With hybrid DFT (HSE06), we obtain for Be2CdSSe2 [No. 36] (on the lattice of Be2ZnSSe2) a mean distance to the nearest neighbour of 2.167 Å and a mean distance from the Cd site to its 4 nearest neighbours of 2.536 Å.

With MS-B86bl, we obtain for the rhodium copper telluride RhCuTe4 [No. 10] (+1.6% uniaxial strain along [100], other dimensions held) a density of states within about 0.2 eV of the Fermi level of 0.323 states/eV per atom.

Calculations on LiC2S2 [No. 12] with hybrid DFT (HSE06) yield a calculated smallest direct gap of 2.114 eV.

With hybrid DFT (HSE06), we obtain for Al5C3N [No. 186] a calculated band gap of 1.62 eV. When Al5C3N (alloy, P63/mmc) is measured, the band gap is 2.2 eV.

With PET-MAD-S 1.6 (machine-learned potential), we obtain for Cd8SeTe7 [P-42m] a volume of 34.4 Å³/atom.

Calculations on intermetallic RhCuAl6 [No. 225] with SCAN (remark: doubtful) yield a density of states within about 0.2 eV of the Fermi level of 0.368 states/eV per atom.

Calculations on the zirconium rhodium arsenide ZrRhAs [No. 216] with DFT (r2SCAN) yield a mean electronic relative permittivity of 15.39, a long-wavelength refractive index (mean over directions) of 3.923 and a birefringence (extraordinary less ordinary index) of 0.000.

Calculations on W2Mo2GeSi7 [No. 99] with MACE-MPA-0 (machine-learned potential) yield a volume of 13.7 Å³/atom.

Calculations on Hg3S2Te [No. 186] with PET-OMAD-S (machine-learned potential) yield a formation energy of -0.14 eV/atom.

With MACE-MPA-0 (machine-learned potential), we obtain for intermetallic Ba10CaLa [No. 139] (+2% biaxial strain in the (100) plane, other dimensions held) a lowest optical phonon at the zone centre (negative if imaginary) of 23.98 cm⁻¹.

With WC, we obtain for CrB-type YSi [Cmcm] (+3% biaxial strain in the (100) plane, other dimensions held) a density of states within about 0.2 eV of the Fermi level of 0.589 states/eV per atom and a mean Fermi velocity of 4.072 10⁵ m/s.

Calculations on Cs3RbCu2AsP [No. 6] with PET-OMAD-S (machine-learned potential) yield a volume of 31.6 Å³/atom.

With AK13, we obtain for Cd7S4Se3 [No. 160] a hole mass (harmonic mean over directions) of 0.636 m_e.

With DFT-LDA, we obtain for Cd3MgSTe3 [R3m] a hole mass (harmonic mean over directions) of 0.164 m_e.

With SCAN+rVV10, we obtain for Al2Sn2Si2O11 [P-1] (remark: doubtful: the cell and its end members may not have kept one structure) an energy of mixing from Al2Si4O11 and Al2Sn4O11 in the P-1 structure of 153.8 meV/atom.

With hybrid DFT (HSE06), we obtain for Cu2Au7 [P-31m] a volume of 16.5 Å³/atom.

Calculations on MnInSn [Pmmm] with DFT (PBEsol) yield a net magnetic moment of 0.00 μB/atom.

Calculations on the magnesium tin oxide Mg6SnO8 [No. 225] with DFT (PBEsol) yield a static dielectric constant of 10.3.

With hybrid DFT (HSE06), we obtain for ordered AlAs0.25Sb0.75 [No. 121] a calculated smallest direct gap of 1.683 eV.

Calculations on the lanthanum iridium antimonide LaIrSb [No. 194] (on the lattice of LaNiSb) with DFT (r2SCAN) yield a resistivity times mean free path, ρλ (along c) of 13.93 10⁻¹⁶ Ω m².

Calculations on intermetallic WMo2Co2 [No. 107] with SevenNet-l3i5 (machine-learned potential) yield a volume of 13.9 Å³/atom.

Calculations on SiAsH [No. 156] (on the lattice of SiPH) with DD-PBE0 yield a calculated band gap of 2.31 eV.

With SevenNet-l3i5 (machine-learned potential), we obtain for the lutetium ruthenium boride LuRu2B2 [No. 139] (remark: doubtful: this method may have relaxed the cell to another structure than the given one; without LO-TO splitting) a highest zone-center phonon frequency of 580 cm-1.

With DSH+SOC, we obtain for thortveitite-type Sc2Ge2O7 a calculated smallest direct gap of 8.012 eV.